DFT results

When C₇H₁₀CuF₆NS₂ (space group C2/c, monoclinic) is calculated with r2SCAN+rVV10, the electron density of states mass is 9.9 m_e, the effective density of conduction states at 300 K is 7.9e+20 per cm³, the distance to the next conduction band is 0.00 eV, the hole mass is 15 m_e, the hole density of states mass is 15 m_e and the effective density of valence states at 300 K is 1.5e+21 per cm³. We ran DFT-r2SCAN on V5Ga3 (space group I-4m2) and found that its energy of formation is -0.2 eV per atom. We ran r2SCAN+rVV10 shifted to the HSE06 gap on C21H16NOP (space group P-1) and found that its onset of direct absorption at 1 per μm is 3.40 eV, its computed onset above band gap is 0.03 eV, its onset of direct absorption at 10 per μm is 3.56 eV, its direct absorption at 589 nm is 0.00 per μm and its efficiency of an ideal solar cell 0.5 μm thick by direct absorption is 1.6 %. When Pt₂PdRh (space group P4/mmm, tetragonal) is calculated with DFT-r2SCAN, the site moments (Rh) is 0.81 μB, the site moments (Pd) is 0.49 μB and the site moments (Pt) is 0.35 μB. We ran r2SCAN+rVV10 on Tl₃NaCs₂Br₆ (space group C2/m, monoclinic) and found that its electrons per atom (filled shells, Cs 5p) is 6.0, its band centre from the valence band top (filled shells, Cs 5p) is -7.01 eV, its electrons per atom (filled shells, Tl 6s) is 1.9, its band centre from the valence band top (filled shells, Tl 6s) is -3.41 eV, its electrons per atom (filled shells, Tl 6p) is 0.8 and its electrons per atom (filled shells, Br 4p) is 5.6. When Ce₂BaK₃O₆ (space group C2/m, monoclinic) is calculated with r2SCAN+U, the net moment is 0.1 μB per atom. We ran DFT-HSE06 on CrFeRb₂Se₄ (space group Fddd, orthorhombic) and found that its computed band gap is 1.6 eV. We ran DFT-r2SCAN on HoTeO₃Cl (space group Pnma, orthorhombic) and found that its mean electron mass is 2.10 electron masses. When PtLa₃Ge₂ (space group Pnma, orthorhombic) is calculated with DFT-r2SCAN, the nearest neighbours (Pt–Ge) is 2.69 Å and the nearest neighbours (La–Pt) is 3.03 Å. We ran r2SCAN shifted to the HSE06 gap on TcCsF₅ (space group Imma, orthorhombic) and found that its refractive index at 589 nm (along a) is 1.53, its refractive index at 589 nm (along b) is 1.55 and its refractive index at 589 nm (along c) is 1.56. We ran r2SCAN+rVV10 on PuScKBr₆ (space group P3̄1c, trigonal) and found that its site moments (Sc) is 0.22 μB and its site moments (Pu) is 5.34 μB. We ran DFT-r2SCAN on In₅PdSr (space group P4/mmm, tetragonal) (remark: metallic, and in good metals electrons carry most of the heat) and found that its bulk over shear modulus is 1.91, its longitudinal sound speed is 3.50 km/s, its transverse sound speed is 1.94 km/s, its mean sound speed is 2.16 km/s, its Debye temperature is 220 K and its minimum lattice thermal conductivity is 0.48 W/(m K). When Zn₃Nd₂Ge₆ (space group Cmcm, orthorhombic) is calculated with DFT-r2SCAN, the reflectance (450 nm) is 58 %, the reflectance (550 nm) is 55 %, the reflectance (633 nm) is 54 % and the reflectance (650 nm) is 55 %. We ran r2SCAN+rVV10 on ThOBr (space group R-3m) and found that its mean electron mass is 2.60 electron masses. We ran r2SCAN+rVV10 on PaLiNaBr₆ (space group P3̄1c, trigonal) and found that its electrons per atom (filled shells, Pa 6d) is 2.2, its electrons per atom (filled shells, Pa 5f) is 1.8, its band centre from the valence band top (filled shells, Pa 5f) is -1.29 eV, its electrons per atom (filled shells, Br 4p) is 5.4 and its band centre from the valence band top (filled shells, Br 4p) is -3.40 eV. We ran DFT-r2SCAN on Pt₃Mn (space group I4/mmm, tetragonal) and found that its states at the Fermi level per eV per atom of its element (Mn 3d) is 0.35 and its states at the Fermi level per eV per atom of its element (Pt 5d) is 1.15. We ran DFT-r2SCAN on Bi₄SrSi₃O₁₃ (space group P6₃, hexagonal) and found that its distance to the next valence band is 0.00 eV. We ran DFT-r2SCAN on SnIr₄Sc₃ (space group R3̄m, rhombohedral) and found that its permittivity at 633 nm (ε1) is 0.32 and its permittivity at 633 nm (ε2) is 15. When Sr2YVO6 (space group C2/m) is calculated with DFT-r2SCAN, the electrons per atom (filled shells, Y 4d) is 1.3, the band centre from the valence band top (filled shells, Y 4d) is -2.44 eV, the electrons per atom (filled shells, V 3d) is 2.8, the band centre from the valence band top (filled shells, V 3d) is -3.49 eV, the electrons per atom (filled shells, O 2p) is 5.0 and the band centre from the valence band top (filled shells, O 2p) is -1.85 eV. When NpScLi₂Te₄ (space group P2/m, monoclinic) is calculated with DFT-HSE06, the computed band gap is 0.9 eV. We ran r2SCAN+rVV10 shifted to the HSE06 gap on C₄H₄O₃N₂ (space group P1̄, triclinic) and found that its refractive index at 589 nm (at 38° from c) is 1.48, its refractive index at 589 nm (at 46° from b) is 1.90 and its refractive index at 589 nm (at 44° from b) is 2.19. When Ga₂Pt₂YBa (space group P3̄m1, trigonal) is calculated with DFT-r2SCAN, the resistivity times mean free path along worst axis is 40.8 ×10⁻¹⁶ Ω m². We ran DFT-r2SCAN on In₂Pd₁₃ (space group P1̄, triclinic) and found that its states at the Fermi level is 1.14 per eV per atom. When NbRuGa (space group P-62m) is calculated with DFT-r2SCAN, the wavelength (dip in reflectance) is 390 nm and the reflectance (dip in reflectance) is 54 %. We ran DFT-r2SCAN on AlNbNi₂ (space group Fm3̄m, cubic) and found that its interband ε2 (0.5 eV) is 40, its interband ε2 (0.75 eV) is 39, its interband ε2 (1 eV) is 29, its interband ε2 (1.25 eV) is 20, its interband ε2 (1.5 eV) is 14 and its interband ε2 (2 eV) is 15. We ran DFT-r2SCAN on ZnCa₂BaO₄ (space group Cmcm, orthorhombic) and found that its mean Bader charge (Ba) is 1.51 e, its mean Bader charge (Ca) is 1.54 e, its mean Bader charge (Zn) is 1.16 e and its mean Bader charge (O) is -1.44 e. When Ti3Cu (space group P4/mmm) is calculated with DFT-r2SCAN, the volume is 16 Å³ per atom. Experimentally, it has a volume of 15.53 Å³/atom (diffraction). We ran r2SCAN+rVV10 on CoMgLa₂Te (space group P4/mmm, tetragonal) and found that its interband ε2 (3 eV) is 13 and its interband ε2 (5 eV) is 9.6. We ran r2SCAN+rVV10 on Sr2GaAsTe5 (space group Cmc21) and found that its electron density of states mass is 0.32 m_e, its effective density of conduction states at 300 K is 4.5e+18 per cm³, its distance to the next conduction band is 0.18 eV, its hole mass is 0.39 m_e, its hole density of states mass is 1.6 m_e and its effective density of valence states at 300 K is 4.9e+19 per cm³. When EuZrB₂O₆ (space group R3̄, rhombohedral) is calculated with DFT-r2SCAN, the energy above hull is 0.0 meV/atom, the cohesive energy is 6.87 eV/atom and the density is 4.92 g/cm³. When NiMg₁₄La (space group Amm2, orthorhombic) is calculated with DFT-r2SCAN, the quadrupole coupling size (Ni) is 11.5 MHz and the highest NQR line (Ni) is 6.05 MHz. We ran DFT-r2SCAN on CdCoHo₄ (space group F4̄3m, cubic) and found that its permittivity at 633 nm (ε1) is -0.18 and its permittivity at 633 nm (ε2) is 18.